First-principles data

Within DFT (r2SCAN), BiPt4Pd2 (C2/m) is found to have a width of hyperbolic range of 0.00 eV and a mean interband ε2 from 800 to 2500 nm of 74. Within DFT (r2SCAN), K2PtRh2O6 (C2/m) is found to have a mean Bader basin volume (K) of 17.8 Å³, a mean Bader basin volume (Pt) of 13.5 Å³, a mean Bader basin volume (Rh) of 12.7 Å³ and a mean Bader basin volume (O) of 12.2 Å³. Within DFT (r2SCAN), Sn5InNi3 (P6/mmm) is found to have an interband ε2 (0.5 eV) of 100, an interband ε2 (0.75 eV) of 64, an interband ε2 (1 eV) of 49, an interband ε2 (1.25 eV) of 43, an interband ε2 (1.5 eV) of 35 and an interband ε2 (2 eV) of 21. Within DFT (r2SCAN), SnCuIr2 (Fm-3m) is found to have a states at Fermi level with spin-orbit coupling of 0.34 per eV per atom. Sr2PdIn8 (P4/mmm) was studied in DFT (r2SCAN), where its resistivity times mean free path along worst axis equals 21.6 ×10⁻¹⁶ Ω m². In2BaSe4 (Cccm) was studied in r2SCAN+rVV10, where its energy above hull equals 7 meV/atom, its cohesive energy equals 3.86 eV/atom and its density equals 5.19 g/cm³. AcCsGeO4 (P21/m) was studied in DFT (r2SCAN), where its electrons per atom (filled shells, Ge 4s) equals 0.5, its band centre from the valence band top (filled shells, Ge 4s) equals -5.74 eV, its electrons per atom (filled shells, Ge 4p) equals 1.0, its band centre from the valence band top (filled shells, Ge 4p) equals -2.98 eV, its electrons per atom (filled shells, O 2p) equals 5.0 and its band centre from the valence band top (filled shells, O 2p) equals -1.37 eV. Measurements on Tl2Cu3Se6O18 (P-1) find a volume of 14.19 Å³/atom (diffraction). Within DFT (r2SCAN), Tl2Cu3Se6O18 (P-1) is found to have a volume of 14.5 Å³ per atom. Within DFT (r2SCAN), GaPt5 (Cmmm) is found to have a colour CIELAB (L*) of 85, a colour CIELAB (a*) of -1, a colour CIELAB (b*) of 2 and a colour CIELAB (C*) of 2. Within DFT (r2SCAN), Cs5PaF9 (Cmc21) is found to have a calculated least direct gap of 1.08 eV and a calculated band gap with spin-orbit coupling of 0.89 eV. Within DFT (r2SCAN), In2Ag8Mg (C2/m) is found to have a formation energy of -0.07 eV per atom. Within DFT (r2SCAN), Sn2Mg2SrO7 (I4/mmm) is found to have a quadrupole coupling size (Mg) of 6.14 MHz, a highest NQR line (Mg) of 1.84 MHz, a field gradient Vzz (Sn) of -3.86 ×10²¹ V/m² and a field gradient's asymmetry (Sn) of 0.00.